Calculated properties

FeCo2Ni2 (space group R3m), -1.5% biaxial strain in the (0001) plane by PBEsol → lattice constant a 2.413 Å, lattice constant c 30.60 Å, density 9.396 g/cm³, mean distance to the nearest neighbour 2.413 Å, shortest distance from Fe to its first shell of neighbours 2.413 Å, longest distance from Fe to its first shell of neighbours 2.495 Å
E-phase TiNiSi, +2% uniaxial strain along [100] by r2SCAN → lattice constant a 6.254 Å, lattice constant b 3.616 Å, lattice constant c 6.950 Å, density 5.689 g/cm³, mean distance to the nearest neighbour 2.386 Å, shortest distance from Si to its first shell of neighbours 2.285 Å; vs lab value: TiNiSi (Pnma): a = 6.139 Å (powder, Guinier X-ray diffraction, on the paper's own axes)
Sn5Pb4Si3 (space group P3m1) by r2SCAN → lattice constant a 4.509 Å, lattice constant c 22.54 Å, density 6.305 g/cm³, mean distance to the nearest neighbour 2.718 Å, shortest distance from Pb to its first shell of neighbours 2.714 Å, longest distance from Pb to its first shell of neighbours 3.005 Å
Cu3AsTe4 (space group I-42m, no. 121) by r2SCAN → lattice constant a 5.982 Å, lattice constant c 11.85 Å, density 6.079 g/cm³, mean distance to the nearest neighbour 2.561 Å, shortest distance from As to its first shell of neighbours 2.696 Å, longest distance from As to its first shell of neighbours 2.696 Å
TiSiC2 (space group P-4m2, no. 115) by r2SCAN → lattice constant a 3.189 Å, lattice constant c 4.617 Å, density 3.535 g/cm³, mean distance to the nearest neighbour 1.941 Å
CBrN (space group I4mm) by r²SCAN+D3(BJ) (remark: doubtful) → lattice constant a 5.232 Å
scheelite GdNbO4, +1.2% biaxial strain in the (001) plane by PBEsol → lattice constant a 5.283 Å, lattice constant c 10.93 Å, density 6.840 g/cm³, mean distance to the nearest neighbour 1.960 Å, shortest distance from Nb to its first shell of neighbours 1.876 Å, longest distance from Nb to its first shell of neighbours 1.876 Å
Pt3Ni (space group P4/mmm), +1.6% uniaxial strain along [001] by PBEsol → lattice constant a 2.713 Å, lattice constant c 7.622 Å, density 19.06 g/cm³, mean distance to the nearest neighbour 2.628 Å, shortest distance from Pt to its first shell of neighbours 2.599 Å, longest distance from Pt to its first shell of neighbours 2.813 Å
C14H24N2NiO15P4 (space group C2/c), at 4 GPa by rVV10 → lattice constant a 18.51 Å, lattice constant b 17.23 Å, lattice constant c 6.795 Å, density 2.136 g/cm³, mean distance to the nearest neighbour 1.179 Å, shortest distance from O to its first shell of neighbours 0.995 Å
Fe7Al2 (space group P-3m1, no. 164) by PBEsol → lattice constant a 4.010 Å, lattice constant c 7.333 Å, density 7.235 g/cm³, mean distance to the nearest neighbour 2.394 Å
Mo2Ga2C (space group P6_3/mmc, no. 194), +0.8% uniaxial strain along [0001] by r2SCAN → lattice constant a 3.043 Å, lattice constant c 18.12 Å, density 7.848 g/cm³, mean distance to the nearest neighbour 2.260 Å, shortest distance from C to its first shell of neighbours 2.117 Å, longest distance from C to its first shell of neighbours 2.117 Å; vs lab value: unstrained Mo2Ga2C (P63/mmc): a = 3.033, c = 18.081 Å
NbW4Mo5 (space group P4/mmm, no. 123), +1% uniaxial strain along [001] by r2SCAN → lattice constant a 3.165 Å, lattice constant c 16.04 Å, density 13.52 g/cm³, mean distance to the nearest neighbour 2.745 Å, shortest distance from W to its first shell of neighbours 2.735 Å, longest distance from W to its first shell of neighbours 2.755 Å
BaCr2GaO8 (space group P-3, no. 147), no spin by r2SCAN → lattice constant a 5.142 Å, lattice constant c 7.361 Å, density 4.325 g/cm³, mean distance to the nearest neighbour 1.802 Å
TaMo (space group C2/m, no. 12) by r2SCAN → lattice constant a 9.695 Å, lattice constant b 4.538 Å, lattice constant c 5.525 Å, density 13.76 g/cm³, mean distance to the nearest neighbour 2.749 Å, β of the conventional cell 124.4 °
scrutinyite (PbO2) by r2SCAN → lattice constant a 5.057 Å, lattice constant b 5.956 Å, lattice constant c 5.489 Å, density 9.610 g/cm³, mean distance to the nearest neighbour 2.140 Å, shortest distance from Pb to its first shell of neighbours 2.140 Å; vs lab value: a = 4.947, b = 5.951, c = 5.497 Å (diffraction, on the paper's own axes), density 9.8 g/cm³ (α (columbite), X-ray)
Rb2CuAuCl2Br4 (space group I4/mmm, no. 139), at 1.5 GPa by HSE06 → lattice constant a 7.426 Å, lattice constant c 10.55 Å, density 4.692 g/cm³, mean distance to the nearest neighbour 2.620 Å, change in volume -8.903 %
RuCo4Al5 (space group Cmmm), -0.8% biaxial strain in the (001) plane by r2SCAN → lattice constant a 3.998 Å, lattice constant b 19.98 Å, lattice constant c 2.899 Å, density 6.763 g/cm³, mean distance to the nearest neighbour 2.439 Å, shortest distance from Ru to its first shell of neighbours 2.469 Å
Pb4SSeTe2 (space group Imma, no. 74) by r2SCAN → lattice constant a 8.913 Å, lattice constant b 8.916 Å, lattice constant c 12.61 Å, density 7.923 g/cm³, mean distance to the nearest neighbour 3.098 Å, shortest distance from S to its first shell of neighbours 3.040 Å
CO2 (space group Pbcn), at 6 GPa by HSE06+D3 → lattice constant a 4.390 Å, lattice constant b 5.753 Å, lattice constant c 5.345 Å, density 2.165 g/cm³, mean distance to the nearest neighbour 1.159 Å, shortest distance from O to its first shell of neighbours 1.159 Å; vs lab value: CO2 (cubic, Pa-3) at ambient pressure: density 1.56 g/cm³ (194 K)
In2BiS4 (space group Imma, no. 74), +3% uniaxial strain along [010] by r2SCAN → lattice constant a 7.853 Å, lattice constant b 8.347 Å, lattice constant c 11.12 Å, density 5.164 g/cm³, mean distance to the nearest neighbour 2.649 Å, shortest distance from S to its first shell of neighbours 2.589 Å
Ti6Si2BC (space group C2/m, no. 12), +2% biaxial strain in the (001) plane by r2SCAN → lattice constant a 10.54 Å, lattice constant b 3.287 Å, lattice constant c 8.251 Å, density 4.253 g/cm³, mean distance to the nearest neighbour 2.251 Å, shortest distance from Si to its first shell of neighbours 2.638 Å
YPt2B2C (space group I4/mmm, no. 139), +1% uniaxial strain along [001] by r2SCAN → lattice constant a 3.767 Å, lattice constant c 10.91 Å, density 10.99 g/cm³, mean distance to the nearest neighbour 1.937 Å, shortest distance from C to its first shell of neighbours 1.480 Å, longest distance from C to its first shell of neighbours 1.480 Å; vs lab value: unstrained YPt2B2C (I4/mmm): a = 3.79, c = 10.71 Å
InVO4-III, at 5 GPa by HSE06 → lattice constant a 5.702 Å, lattice constant b 8.288 Å, lattice constant c 6.539 Å, density 4.939 g/cm³, mean distance to the nearest neighbour 1.758 Å, shortest distance from In to its first shell of neighbours 2.121 Å; vs lab value: InVO4 (Cmcm): a = 5.765, b = 8.542, c = 6.592 Å (on the paper's own axes); InVO4 (phase not stated) at ambient pressure: density 4.61 g/cm³ (crystalline phase)
In4PSb3 (space group R3m), -2.25% uniaxial strain along [0001] by r2SCAN → lattice constant a 4.549 Å, lattice constant c 43.39 Å, density 5.481 g/cm³, mean distance to the nearest neighbour 2.720 Å, shortest distance from P to its first shell of neighbours 2.544 Å, longest distance from P to its first shell of neighbours 2.705 Å
CaMg5As4 (space group P-3m1, no. 164) by HSE06 → lattice constant a 4.304 Å, lattice constant c 13.83 Å, density 3.453 g/cm³, mean distance to the nearest neighbour 2.696 Å, shortest distance from Ca to its first shell of neighbours 3.068 Å, longest distance from Ca to its first shell of neighbours 3.068 Å
Ce2GeCl2 (space group P-3m1, no. 164), at 6 GPa by rev-vdW-DF2 → lattice constant a 4.206 Å, lattice constant c 7.906 Å, density 5.811 g/cm³, mean distance to the nearest neighbour 2.818 Å, shortest distance from Ge to its first shell of neighbours 2.917 Å, longest distance from Ge to its first shell of neighbours 2.917 Å
W2V2S5Te3 (space group Pm, no. 6), -0.75% biaxial strain in the (100) plane by r²SCAN+D3(BJ) → lattice constant a 5.719 Å, lattice constant b 3.262 Å, lattice constant c 13.18 Å, density 6.846 g/cm³, mean distance to the nearest neighbour 2.440 Å, shortest distance from V to its first shell of neighbours 2.304 Å
CdI2-type TiTe2, -0.5% uniaxial strain along [11-20] by r²SCAN+D3(BJ) → lattice constant a 3.775 Å, lattice constant c 6.568 Å, density 6.228 g/cm³, mean distance to the nearest neighbour 2.758 Å, shortest distance from Te to its first shell of neighbours 2.758 Å, longest distance from Te to its first shell of neighbours 2.762 Å; vs lab value: unstrained TiTe2 (CdI2 type, P-3m1): a = 3.782 Å (X-ray diffraction); unstrained TiTe2 (hexagonal, P-3m1): density 6.34 g/cm³
CoPd5 (space group R32, no. 155) by PBEsol → lattice constant a 4.684 Å, lattice constant c 13.31 Å, density 11.64 g/cm³, mean distance to the nearest neighbour 2.697 Å, shortest distance from Co to its first shell of neighbours 2.704 Å, longest distance from Co to its first shell of neighbours 2.709 Å
C11b Cr2Al (space group I4/mmm), at 2 GPa by r2SCAN → lattice constant a 2.921 Å, lattice constant c 8.601 Å, density 5.928 g/cm³, mean distance to the nearest neighbour 2.436 Å, shortest distance from Cr to its first shell of neighbours 2.351 Å, longest distance from Cr to its first shell of neighbours 2.351 Å; vs lab value: Cr2Al (I4/mmm) at ambient pressure: a = 3.004, c = 8.646 Å (298 K), density 5.633 g/cm³ (X-ray)
Ba2MnZnO2SeS (space group P3m1, no. 156), spins ferromagnetic by r2SCAN → lattice constant a 4.159 Å, lattice constant c 24.26 Å, density 4.916 g/cm³, mean distance to the nearest neighbour 2.225 Å
Sr2ZnPBi (space group Cmc2_1, no. 36), at 2 GPa by r2SCAN → lattice constant a 4.396 Å, lattice constant b 16.16 Å, lattice constant c 7.863 Å, density 5.717 g/cm³, mean distance to the nearest neighbour 2.769 Å, shortest distance from Bi to its first shell of neighbours 2.943 Å